{"compound": "Co2CuAl", "space_group": "No. 187", "system": "using the Co2AgAl cell parameters", "method": "MS2", "density of states within about 0.2 eV of the Fermi level [states/eV per atom]": 0.875, "mean Fermi velocity [10⁵ m/s]": 3.031, "spin polarisation near the Fermi level [%]": -57.25, "largest spin moment on one atom [μB]": 1.823}
{"compound": "lonsdaleite (C)", "space_group": "No. 194", "system": "(10-10) biaxial strain, ε = -1.5%", "method": "PW91", "calculated smallest direct gap [eV]": 4.720, "lab value": "unstrained C (diamond, Fd-3m): smallest direct gap = 7.3 eV (298 K)"}
{"compound": "Pb3ZrTi2O9", "space_group": "No. 65", "method": "DFT-LDA", "hole mass (harmonic mean over directions) [m_e]": 0.444}
{"compound": "Ba3TaPb2O9", "space_group": "P4/mmm", "method": "DFT-LDA", "remark": "doubtful: it includes the strain energy of another functional's geometry", "formation energy [eV/atom]": -2.5}
{"compound": "BiSbTe3", "system": "isolated sheet", "method": "MS2", "electron affinity [eV]": 4.5}
{"compound": "HfSeO", "system": "isolated sheet", "method": "GGA-PBEsol", "calculated smallest direct gap [eV]": 1.619}
{"compound": "Ta2TiSi6", "space_group": "No. 21", "method": "GGA-PBE", "lattice constant a [Å]": 4.768, "lattice constant b [Å]": 8.286, "lattice constant c [Å]": 6.603, "density [g/cm³]": 7.361, "mean distance to the nearest neighbour [Å]": 2.574}
{"compound": "TbPr2MnB7", "space_group": "No. 63", "method": "GGA-PBE", "formation energy [eV/atom]": -0.4}
{"compound": "LiNbO3-type NiTiO3", "method": "r²SCAN", "volume [Å³/atom]": 10, "lab value": "NiTiO3 (R-3): volume = 10.11 Å³/atom (diffraction)"}
{"compound": "TaSi", "space_group": "Cmmm", "method": "PET-MAD-S 1.6 (machine-learned potential)", "volume [Å³/atom]": 16}
{"compound": "cotunnite-type BaCl2", "method": "PET-OMAD-S+D3(BJ) (machine-learned potential)", "formation energy [eV/atom]": -2.7, "lab value": "formation enthalpy = -859.8 kJ/mol (C23, 298 K)"}
{"compound": "PbAl2TiO6", "space_group": "No. 164", "method": "PBE+D3(BJ)", "volume [Å³/atom]": 11}
{"compound": "ordered LiTa0.5Nb0.5Se3", "space_group": "No. 146", "method": "MACE-MPA-0 (machine-learned potential)", "remark": "without LO-TO splitting", "highest zone-center phonon [cm-1]": 242}
{"compound": "Sn2C3", "space_group": "No. 160", "method": "GGA-PBEsol", "volume [Å³/atom]": 14}
{"compound": "Ca4Bi2O", "space_group": "No. 139", "system": "+3% uniaxial strain parallel to [001]", "method": "GGA-PBEsol", "lattice constant a [Å]": 4.671, "lattice constant c [Å]": 16.85, "density [g/cm³]": 5.366, "mean distance to the nearest neighbour [Å]": 2.733, "shortest distance from Bi to its first shell of neighbours [Å]": 3.296, "longest distance from Bi to its first shell of neighbours [Å]": 3.328, "lab value": "unstrained Ca4Bi2O (I4/mmm): a = 4.719 Å"}
{"compound": "NaNbS2", "space_group": "No. 194", "system": "(11-20) biaxial strain, ε = -3%", "method": "GGA-PBEsol", "energy relative to the unstrained cell [meV/atom]": 17.87, "mean in-plane stress, positive in tension [GPa]": -5.569}
{"compound": "In2GaTe2S2", "space_group": "Pm", "system": "+1% uniaxial strain along [100]", "method": "PBE+D3(BJ)", "longest distance from Ga to its first shell of neighbours [Å]": 3.118, "mean transverse strain [%]": -0.272}
{"compound": "TaNb5N6", "space_group": "No. 44", "system": "-3% uniaxial strain parallel to [001]", "method": "GGA-PBEsol", "volume [Å³/atom]": 10}
{"compound": "Cs2GdAu7", "space_group": "Cmcm", "method": "PBE+U", "largest spin moment on one atom [μB]": 6.910}
{"compound": "Ag2CoAl", "space_group": "No. 156", "method": "GGA-PBE", "remark": "doubtful", "magnetic moment [μB/atom]": 0.3}
{"compound": "NaLaHf2O6", "space_group": "Imm2", "method": "r²SCAN", "remark": "doubtful", "hole mass (harmonic mean over directions) [m_e]": 1.917}
{"compound": "Al4HfZrC5", "space_group": "No. 160", "system": "-3% (0001) biaxial strain, out-of-plane dimension fixed", "method": "r²SCAN", "mean distance to the nearest neighbour [Å]": 2.040, "shortest distance from C to its first shell of neighbours [Å]": 1.894, "longest distance from C to its first shell of neighbours [Å]": 2.337}
{"compound": "Ta2CS", "space_group": "No. 38", "system": "(001) biaxial strain, ε = +1.6%", "method": "GGA-PBEsol", "energy relative to the unstrained cell [meV/atom]": 4.498, "mean in-plane stress, positive in tension [GPa]": 3.236}
{"compound": "SnWO5", "space_group": "No. 107", "method": "GGA-PBEsol", "calculated smallest direct gap [eV]": 2.275}
{"compound": "PdTe2", "space_group": "Pa-3", "method": "HSEsol", "remark": "doubtful: the step to a band edge, which was taken from another method's bands, may not hold here", "calculated band gap [eV]": 0.0, "lab value": "PdTe2 (P-3m1): band gap = 0 eV (a metal, no gap)"}
{"compound": "Y4AlN5", "space_group": "R-3m", "method": "MACE-MPA-0 (machine-learned potential)", "elastic constant C44 [GPa]": 95.85, "Poisson's ratio (Hill average)": 0.280, "longitudinal speed of sound in a polycrystal [km/s]": 7.105, "transverse speed of sound in a polycrystal [km/s]": 3.926, "elastic Debye temperature [K]": 547.0}
{"compound": "SnZnO2", "space_group": "P4mm", "method": "r²SCAN", "remark": "doubtful: it includes the strain energy of another functional's geometry", "formation energy [eV/atom]": -1.2}
{"compound": "CoNi3Si8", "space_group": "No. 12", "system": "+1% uniaxial strain parallel to [010]", "method": "GGA-PBEsol", "density of states within about 0.4 eV of the Fermi level [states/eV per atom]": 0.201, "energy relative to the unstrained cell [meV/atom]": 0.716, "uniaxial stress, positive in tension [GPa]": 1.892}
{"compound": "CsCl-type CsBr", "method": "GGA-PBE", "remark": "doubtful", "hole mass (harmonic mean over directions) [m_e]": 1.411}
{"compound": "HgBa2Ca2Cu3O8", "space_group": "P4/mmm", "system": "+2.4% uniaxial strain along [100], other dimensions held", "method": "optB88-vdW", "remark": "doubtful", "density of states within about 0.4 eV of the Fermi level [states/eV per atom]": 0.152}
{"compound": "GaAlNSb", "space_group": "P3m1", "method": "GGA-PBE", "density of states within about 0.2 eV of the Fermi level [states/eV per atom]": 0.335}
{"compound": "ordered Cs0.5Rb0.5SnCl3", "space_group": "No. 123", "system": "P = 3 GPa", "method": "GGA-PBEsol", "calculated band gap [eV]": 0.0}